First-principles data

LiGe3N4 [Pca2_1] was studied in r2SCAN+rVV10, where its cell volume per atom equals 12 Å3/atom.
Within r2SCAN+rVV10, Cu3In [P6_3/mmc] is found to have a cell volume per atom of 14 Å3/atom.
CdSn2O5 [Cmcm] was studied in r2SCAN+rVV10, where its cell volume per atom equals 14 Å3/atom.
ilmenite-type LiAsO3 [R-3] was studied in r2SCAN+U, where its cell volume per atom equals 9 Å3/atom. When it is measured, the volume is 9.48 Å³/atom (diffraction).
Y4Mg3Ag10 [Cmce] was studied in r²SCAN, where its cell volume per atom equals 21 Å3/atom.
Within r2SCAN+rVV10, TlScSe2 [P63/mmc] is found to have a cell volume per atom of 26 Å3/atom.
Within r²SCAN, YOsGe [Pnma] is found to have a cell volume per atom of 19 Å3/atom.
Sc2GaSi [Amm2] was studied in r²SCAN, where its cell volume per atom equals 19 Å3/atom.
NaBiSe2 [Fd-3m] was studied in r2SCAN+rVV10, where its cell volume per atom equals 26 Å3/atom.
Ca2Hf5O12 [P-1] was studied in HSE06, where its cell volume per atom equals 13 Å3/atom.
Within r2SCAN+rVV10, Ca4(O2)F6 [P6_3/mmc] is found to have a cell volume per atom of 13 Å3/atom.
Within r²SCAN, Fe4CoAlSi4 [P4mm] is found to have a cell volume per atom of 10 Å3/atom.
Tl2SnSiTe4 [P2_1/c] was studied in r2SCAN+rVV10, where its cell volume per atom equals 34 Å3/atom.
stannite Ag2ZnSiSe4 [I-42m] was studied in r²SCAN, where its cell volume per atom equals 24 Å3/atom.
tetragonal KN3 was studied in r²SCAN, where its cell volume per atom equals 16 Å3/atom. In the lab, it shows a volume of 16.62 Å³/atom (diffraction).
Within PBEsol, Ti2NbHgB4 [P-6m2] is found to have a cell volume per atom of 11 Å3/atom.
MgHgS2 [P-4m2] was studied in r²SCAN, where its cell volume per atom equals 24 Å3/atom.
Y2ZnGe3 [P6/mmm] was studied in r²SCAN, where its cell volume per atom equals 20 Å3/atom.
6H-GaAs was studied in r2SCAN+rVV10, where its cell volume per atom equals 22 Å3/atom. In experiments on GaAs (F-43m), the volume is 22.59 Å³/atom (diffraction).
LaInO3 [R-3] was studied in HSE06, where its cell volume per atom equals 15 Å3/atom. As measured, LaInO3 (Pnma) has a volume of 13.97 Å³/atom (295 K, diffraction).
Sr6YGa(BO3)6 [R-3] was studied in r²SCAN, where its cell volume per atom equals 12 Å3/atom.
Within r²SCAN, Be2Ge3O8 [C2/m] is found to have a cell volume per atom of 9 Å3/atom.
Within PBEsol, Rb3P6N11 [P4132] is found to have a cell volume per atom of 15 Å3/atom.
Within r²SCAN, LiSc3Se4 [R-3m] is found to have a cell volume per atom of 20 Å3/atom.
Within r2SCAN+rVV10, CsCuSe4 [P2_12_12_1] is found to have a cell volume per atom of 30 Å3/atom.
Within r²SCAN, zinc-blende BeO is found to have a cell volume per atom of 7 Å3/atom. Measurements on BeO (P63mc) find a volume of 6.90 Å³/atom (diffraction).
Within r2SCAN+rVV10, Rb2CdSiTe4 [C2] is found to have a cell volume per atom of 38 Å3/atom.
Within rev-vdW-DF2, GeAs4 [R-3m] is found to have a cell volume per atom of 20 Å3/atom.
GeP [P42/m] was studied in r²SCAN, where its cell volume per atom equals 23 Å3/atom. Experimentally, GeP (C2/m) has a volume of 20.75 Å³/atom (90 K, diffraction).
Within r2SCAN+rVV10, Cs3In2As3 [C2/m] is found to have a cell volume per atom of 37 Å3/atom.
Within r2SCAN+rVV10, Cd4As2Br3 [Pa-3] is found to have a cell volume per atom of 28 Å3/atom. Experimentally, it has a volume of 27.95 Å³/atom (150 K, diffraction).
CaCo2As2 [I4/mmm] was studied in r²SCAN, where its cell volume per atom equals 16 Å3/atom.